rock-salt ZnO [Fm-3m, no. 225] by DFT-LDA (remark: without LO-TO splitting) → highest Γ-point phonon frequency 252 cm⁻¹; vs experimental value: ZnO (P63mc): highest zone-centre phonon = 551.7 cm⁻¹ (single crystal, 10 K, inelastic neutron scattering)
B2 NiGa [Pm-3m, no. 221] by GGA-PBE → C44 80.02 GPa, Drude plasma energy ħω_p averaged over directions 7.050 eV, direction-averaged ρλ 7.247 10⁻¹⁶ Ω m², isotropic Poisson ratio (VRH) 0.376
Li3SrGaTe4 [P-43m, no. 215] by HSE06 hybrid DFT → calculated lowest direct band-gap energy E_dir 1.681 eV
SnS [Fm-3m, no. 225], fixed PbS cell by r2SCAN meta-GGA → Hill shear modulus 28.87 GPa, VRH Young's modulus 70.29 GPa, C11 97.90 GPa, C12 13.23 GPa, C44 22.25 GPa, isotropic Poisson ratio (VRH) 0.217; vs experimental value: SnS (Pnma): shear modulus = 23.1 GPa (at room temperature, from the speeds of sound, on a sintered polycrystal); unstrained SnS (Pnma): Young's modulus = 39.6 GPa (ultrasonic pulse echo), Poisson's ratio = 0.251 (polycrystal, 97% dense, ultrasonic longitudinal and transverse speeds)
Nb2W2SSe7 [Pm, no. 6], (001)-plane biaxial strain: +1% by PBE+D3(BJ) → longest Se–X distance (X = first-shell neighbor) 2.611 Å, (001) out-of-plane strain -0.384 %
KBaZrNbO6 [F-43m, no. 216] by MACE-MPA-0 (machine-learned potential) → volume 14.4 A^3/atom
AgTl [P4/mmm, no. 123], fixed AgCd cell by DFT-LDA → bulk elastic modulus 163 GPa
InGaPSb [R3m, no. 160], (0001)-plane biaxial strain: -1.5%, cell clamped out of plane by PBE+D4 → calculated VBM–CBM gap 0.00 eV
Lu2GaAlO6 [C2/m] by GGA-PBE → hole eff. mass (directional harmonic avg.) 2.190 mₑ
Zr6BSnSi [P-62c] by PET-OMat-S (machine-learned potential) → volume 19.8 A^3/atom
HfMoPt8 [P-1, no. 2], +2.4% uniaxial strain parallel to [001] by r2SCAN meta-GGA → D(E) averaged from about 0.2 eV below to about 0.2 eV above E_F 0.973 states/eV per atom
Na2TaO3 [C2/m, no. 12] by GGA-PBEsol → volume 11.7 A^3/atom